Ga₃AlO₆ (space group Cm, #8) was studied in revTPSS (remark: doubtful: it includes the strain energy of another functional's geometry), where its formation energy from the elements equals -2.17 eV per atom.
Within PET-OMat-S (machine-learned potential), RuGe (space group Pm3̄m, #221) is found to have an atomic volume of 14.0 A^3/atom.
Experiment gives MgZn2O3 (alloy, P63mc) a band gap of 3.99 eV (film, optical transmission). Within HSE06@PBE, MgZn₂O₃ (space group Imm2, #44) (at 15 GPa) is found to have a calculated lowest direct band-gap energy E_dir of 3.575 eV.
Hg₂Zn₃S₃Se₂ (space group R3m, #160) was studied in PBE, where its formation energy from the elements equals -0.48 eV per atom.
Within SevenNet-l3i5 (machine-learned potential), Pb2SeTe (space group R3m) is found to have a formation energy from the elements of -0.35 eV per atom.
In experiments on NbP (I41md), the C44 is 109 GPa (tetragonal non-centrosymmetric, single crystal, 77 K, ultrasound pulse-echo). niobium phosphide (space group I4₁md, #109) was studied in PBE (remark: doubtful), where its stiffness matrix element C44 equals 92.02 GPa, its Poisson's ratio from the Hill-averaged bulk and shear moduli equals 0.271, its aggregate compressional wave velocity VP equals 7.090 km/s, its transverse wave speed cT in a polycrystalline solid equals 3.974 km/s and its Debye temperature from elastic constants equals 522.4 K.
Mg₂AgPt (space group Fm3̄m, #225) (at 8 GPa) was studied in LDA, where its electronic density of states near the Fermi level (within about 0.2 eV) equals 0.294 states/eV per atom.
SrBaHf2O6 (space group P4/mmm) was studied in PET-OMAD-S+D3(BJ) (machine-learned potential), where its atomic volume equals 13.8 A^3/atom.
CrMoN₂ (space group P3̄m1, #164) (+2.25% uniaxial strain along [1-100]) was studied in PBEsol, where its atomic volume equals 9.0 A^3/atom.
Within MACE-MPA-0 (machine-learned potential), LiCaPbNbO₆ (space group F4̄3m, #216) (remark: without LO-TO splitting) is found to have a highest Γ-point phonon frequency of 793 cm⁻¹.
Within AM05, Sr₂PbTiO₆ (space group P4/mmm, #123) is found to have a compression modulus of 148 GPa.
Within PET-OMat-S (machine-learned potential), GeSi₂P₄ (space group P2₁/m, #11) is found to have a min. optical phonon freq. at Γ (imag. as negative) of -115.7 cm⁻¹.
Within PBE, SnSi₇ (space group P4̄3m, #215) (+1% biaxial strain in the (001) plane) is found to have a calculated band gap Eg of 0.15 eV.
BaVO₂S (space group Pmm2, #25) (+1.5% uniaxial strain along [010]) was studied in PBE, where its atomic volume equals 17.8 A^3/atom.
Within PBE, Rb₃K₃Cu₂O₂ (space group P4̄m2, #115) (remark: without LO-TO splitting) is found to have a highest Γ-point phonon frequency of 267 cm⁻¹.
TaNbW2Se8 (space group Pmm2) (-1.2% biaxial strain in the (010) plane) was studied in PBE+D3(BJ), where its atomic volume equals 20.1 A^3/atom.
A sheet of MnFeBr₄ (+1% uniaxial strain in its plane, at right angles to a shortest lattice vector) was studied in PBEsol, where its in-plane lateral strain equals -0.247 %.
Within PET-OMat-S (machine-learned potential), TaNb₂N₃ (space group P6̄m2, #187) (+3% biaxial strain in the (0001) plane) is found to have an atomic volume of 11.6 A^3/atom.
Ta₅Nb₅Si₆ (space group I4̄, #82) (+0.8% biaxial strain in the (001) plane) was studied in PBE, where its lattice constant a equals 6.629 Å, its length of lattice vector c equals 11.85 Å, its volumetric mass density equals 9.805 g/cm3, its mean nearest-neighbour (NN) spacing equals 2.583 Å, its minimum distance from Nb to its nearest neighbors equals 2.599 Å and its largest Nb–ligand distance in the first coordination shell equals 3.261 Å.
RuCoNi₂Ge₄ (space group Pm, #6) was studied in MACE-MPA-0 (machine-learned potential) (remark: without LO-TO splitting), where its highest Γ-point phonon frequency equals 260 cm⁻¹.
Pt₂SSe₃ (space group P1̄, #2) was studied in vdW-DF-cx, where its electronic density of states near the Fermi level (within about 0.4 eV) equals 0.208 states/eV per atom and its ΔE relative to the P21/m configuration equals 2.957 meV/atom.
Within r2SCAN, ScMnCo (space group Imma) (+1.12% shear strain between [010] and [001]) (remark: not the ground state) is found to have a calculated band gap Eg of 0.00 eV.
Ta₂MoN₃ (space group P6̄, #174) was studied in PBE, where its volumetric mass density equals 12.16 g/cm3, its mean nearest-neighbour (NN) spacing equals 2.077 Å, its lattice constant a equals 5.201 Å, its length of lattice vector c equals 2.913 Å and its mean bond length between the Mo site and its 6 nearest neighbours equals 2.173 Å.
Within r2SCAN, a sheet of molybdenum ditelluride (+1.6% uniaxial strain in its plane, at right angles to a shortest lattice vector) (remark: without LO-TO splitting) is found to have a highest Γ-point phonon frequency of 291 cm⁻¹.
Within PBE, Mn₃SiC (space group I4/mcm, #140) is found to have a lattice constant a of 5.188 Å and a length of lattice vector c of 7.881 Å.
Within PBE, HgZn₂Sn₃P₆ (space group P4̄m2, #115) (-2% biaxial strain in the (110) plane) is found to have a total energy per atom referenced to zero strain of 5.804 meV/atom and an average in-plane normal stress (+ tensile, − compressive) of -1.955 GPa.
Hf₅GaSn₃ (space group P6₃/mcm, #193) was studied in WC, where its electronic density of states near the Fermi level (within about 0.4 eV) equals 0.552 states/eV per atom.
Within GW (G0W0 from PBEsol), RbPbI₂Br (space group Pmmm, #47) is found to have a calculated lowest direct band-gap energy E_dir of 3.040 eV.
Rb₄SnPtBr₁₂ (space group P3̄m1, #164) was studied in SevenNet-0 (machine-learned potential) (remark: without LO-TO splitting), where its highest Γ-point phonon frequency equals 202 cm⁻¹.
LuScO₂Br₂ (space group P4mm, #99) was studied in PBE+D3(BJ), where its atomic volume equals 18.6 A^3/atom.
When Ni3Fe (Pm-3m) is measured, the saturation moment per atom is 1.2 μB (Cu3Au type, 0 K, ordered state). L12 Ni₃Fe was studied in PBE, where its net spin moment equals 1.19 μB/atom.
Within GFN1-xTB (tight binding), B4N3P (space group Cm) is found to have a min. optical phonon freq. at Γ (imag. as negative) of 283.5 cm⁻¹.